Q: What does r2SCAN+rVV10 give for a (11-20)-oriented surface of MgZn2S3 (R3m, No. 160) (7.7 Å slab)?
A: The electron affinity is 3.1 eV.

Task: estimate the r²SCAN result for a (0001)-oriented surface of quartz-type GeO2 (15.2 Å slab).
Answer: electron affinity 4.4 eV

Task: estimate the GGA-PBEsol result for the (11-20) surface of ferroelectric LiTaO3 (R3c) (5.2 Å film).
Answer: electron affinity 2.4 eV

Task: estimate the PW91 result for the (001) surface of Ba2HfO4 (I4/mmm) (20.4 Å film).
Answer: electron affinity 1.0 eV

Q: What does PBE+D3(BJ) give for a sheet of Ga2Te2ClI (P2/m) (4 layers)?
A: The electron affinity is 4.1 eV.

Experiment gives the (110) surface of ZnS (F-43m) an electron affinity of 3.8 eV ((110) face, photoemission ionisation energy minus band gap).
Task: estimate the DFT-LDA result for a (110)-oriented surface of zinc-blende ZnS (9.5 Å slab).
Answer: electron affinity 3.7 eV

In the lab, ZnTe (cubic, F-43m) shows an electron affinity of 3.5 eV.
Task: estimate the DFT-LDA result for a (11-20)-oriented surface of wurtzite ZnTe (4.3 Å slab).
Answer: electron affinity 2.9 eV

Task: estimate the PBE+D3(BJ) result for a 2D form of ordered MoS1.5Se0.5 (P2_1/m, No. 11) (layer count 2).
Answer: electron affinity 4.4 eV

Task: estimate the rVV10 result for a 2D form of tetradymite-type Sb2SeTe2 (layer count 3).
Answer: electron affinity 4.7 eV

Q: What does HSE03 give for a (010)-oriented surface of γ-AlH3 (7.3 Å slab) (remark: doubtful: the cells may differ in a second way, such as a distortion that only some of them made, so their differences needn't come from the stated change)?
A: The electron affinity is 4.1 eV.

Q: What does r²SCAN give for a (010)-oriented surface of Ga3PAs2 (Imm2, No. 44) (5.9 Å slab)?
A: The electron affinity is 4.8 eV.

Q: What does GGA-PBE give for a (110)-oriented surface of Ca2SrPBi (P4/mmm, No. 123) (12.3 Å slab)?
A: The electron affinity is 3.4 eV.

Q: What does PBE+D3(BJ) give for a (11-20)-oriented surface of Be2Cd2HgTe5 (R3m, No. 160) (4.3 Å slab)?
A: The electron affinity is 2.8 eV.

Task: estimate the HSE06@PBE result for a 2D form of GeS.
Answer: electron affinity 3.1 eV

Measurements on SnSe (orthorhombic (GeS-type, Pnma)) find an electron affinity of 4.03 eV ((100) face, photoemission plus optical absorption).
Q: What does HSE give for a 2D form of alpha-SnSe (layer count 2) (remark: doubtful: the step to a band edge, which was taken from another method's bands, may not hold here)?
A: The electron affinity is 3.4 eV.

In the lab, MgO (rocksalt, Fm-3m) shows an electron affinity of 0.85 eV (300 K).
Task: estimate the GGA-PBEsol result for a (11-20)-oriented surface of wurtzite MgO (8.3 Å slab).
Answer: electron affinity 2.5 eV